strontium arsenide (P-3m1, #164)
functional: DFT (r2SCAN)
remark: doubtful: it relaxed to a cell whose proportions differ from the given one's by over 8%
volume: 33.6 Å³ per atom

YRhC2 (Amm2, #38)
functional: r²SCAN+D3(BJ)-ATM+SOC
volume: 13.2 Å³ per atom

PdPt2Sn4 (Cm, #8)
functional: DFT (r2SCAN)
volume: 20.7 Å³ per atom

NaRa2O6Br (Fm-3m)
functional: r²SCAN+D3(BJ)
volume: 14.4 Å³ per atom

KIF2 (P63/mmc, #194)
functional: vdW-DF3-opt1
volume: 24.9 Å³ per atom

wurtzite cadmium telluride (P63mc, #186), -0.5% uniaxial strain along [0001]
functional: SCAN
volume: 34.8 Å³ per atom
lab value: unstrained CdTe (F-43m): volume = 34.01 Å³/atom (diffraction)

Co4N (Pm-3m), -2% uniaxial strain along [111]
functional: DFT-PBEsol
volume: 9.8 Å³ per atom

SnGe7 (I-42m)
functional: DFT (r2SCAN)
volume: 24.3 Å³ per atom

B2 nickel monoaluminide (Pm-3m, #221)
functional: hybrid DFT (HSE06)
volume: 11.8 Å³ per atom
lab value: volume = 11.96 Å³/atom (diffraction)

FrCsAt2 (P4/mmm, #123)
functional: r²SCANh
volume: 53.5 Å³ per atom

Nb2Ru (C2/m)
functional: DFT-PBEsol
volume: 16.2 Å³ per atom

HfIrAg2 (P4/mmm, #123)
functional: PET-OMAD-S (machine-learned potential)
volume: 16.5 Å³ per atom

AlN (Fm-3m), -0.5% biaxial strain in the (111) plane
functional: DFT (r2SCAN)
volume: 8.1 Å³ per atom
lab value: unstrained AlN (P63mc): volume = 10.43 Å³/atom (diffraction)

CuGa5Te8 (P-42m)
functional: PET-OMat-S (machine-learned potential)
volume: 31.3 Å³ per atom

rock-salt indium(III) nitride (Fm-3m, #225), -3% uniaxial strain along [110]
functional: DFT-PBEsol
volume: 12.4 Å³ per atom
lab value: unstrained InN (P63mc): volume = 15.39 Å³/atom (diffraction)

defect chalcopyrite CdAl2Te4 (I-4, #82)
functional: PET-OMat-S (machine-learned potential)
volume: 33.8 Å³ per atom

lanthanum sesquisulfide (C2/c, #15)
functional: DFT-PBEsol
volume: 30.3 Å³ per atom
lab value: La2S3 (Pnma): volume = 25.78 Å³/atom (diffraction)

Rb6Te2SeS (P3, #143)
functional: r²SCAN+SOC
volume: 41.7 Å³ per atom

MnZnSe2 (R-3m)
functional: DFT (r2SCAN)
remark: not the ground state
volume: 19.5 Å³ per atom

WRuIr2 (I4/mmm)
functional: DFT (LDA)
volume: 14.0 Å³ per atom

mercuric selenide (R3m, #160)
functional: PET-MAD-S 1.6 (machine-learned potential)
volume: 29.8 Å³ per atom
lab value: HgSe (F-43m): volume = 28.15 Å³/atom (diffraction)

Rb2MgI3Cl (Immm)
functional: DFT (r2SCAN)
volume: 38.9 Å³ per atom

RuPd3 (Pm-3m, #221)
functional: hybrid DFT (HSE06)
volume: 14.4 Å³ per atom

L12 Ni3Fe (Pm-3m, #221), +1.2% biaxial strain in the (001) plane
functional: MACE-MPA-0 (machine-learned potential)
volume: 11.3 Å³ per atom
lab value: unstrained Ni3Fe (Pm-3m): volume = 11.14 Å³/atom (diffraction)